Computed values

Compound & Symmetry & Case & Functional & Remark & Result & measured \\
\hline
ZrMoS4 & Pm & - & LDA & - & formation energy -1.21 eV per atom & - \\
GaAl7P8 & P3m1 & - & PBEsol & - & transverse speed of sound in a polycrystal 4.174 km/s; elastic Debye temperature 506.5 K & - \\
tetragonal CuAlSe$_2$ & P4$_2$/m, #84 & (001) plane strained biaxially by +0.75% & PBEsol & without LO-TO splitting & highest zone-center phonon frequency 427 cm⁻¹ & - \\
tetragonal HfNi$_2$Si$_2$ & I4/mmm, #139 & at 10 GPa & PBEsol+DMFT & - & largest lasting moment of a d shell in the paramagnet 0.051 μB; largest instantaneous moment of a d shell 0.955 μB; mass enhancement of the quasiparticles 1.123 & - \\
rhombohedral Hg$_4$Mg$_3$Se$_2$Te$_5$ & R3m, #160 & - & HSE06 & - & calculated band gap 0.30 eV & - \\
Ti2InC & P63/mmc & -0.75% uniaxial strain along [0001] & HSE06 & - & lowest optical phonon at the zone centre (negative if imaginary) 70.04 cm⁻¹ & - \\
tetragonal MgBeSi$_2$P$_4$ & I-4, #82 & - & PET-OMAD-S (machine-learned potential) & - & shear modulus (Hill average) 43.63 GPa; Young's modulus (Hill average) 111.7 GPa; highest zone-centre vibration of the computed cell 534.0 cm⁻¹; Poisson's ratio (Hill average) 0.280; longitudinal speed of sound in a polycrystal 7.734 km/s; transverse speed of sound in a polycrystal 4.278 km/s & - \\
tetragonal MoCu$_2$Ni & P4/mmm, #123 & - & PBEsol & - & elastic constant C44 51.64 GPa & - \\
monoclinic AgH$_3$NBr & P2$_1$/m, #11 & - & r2SCAN & - & lattice constant a 4.240 Å; lattice constant b 5.887 Å; lattice constant c 6.828 Å; density 4.019 g/cm³; mean distance to the nearest neighbour 1.467 Å; β of the conventional cell 96.79 ° & a = 4.193, b = 5.873, c = 6.757 Å (100 K, X-ray diffraction, on the paper's own axes) \\
monoclinic La$_6$Sb$_3$Se$_2$S & C2/m, #12 & -3% uniaxial strain parallel to [010] & HSE06 & - & volume 30.4 Å³ per atom & - \\
cubic Rh$_3$Ir & Pm-3m, #221 & - & HISS & - & density of states within about 0.2 eV of the Fermi level 0.757 states/eV per atom; mean Fermi velocity 7.244 10⁵ m/s & - \\
hexagonal W$_3$MoSe$_8$ & P-6m2, #187 & (0001) plane strained biaxially by +1.2% & HSE06 & - & calculated band gap 1.18 eV & - \\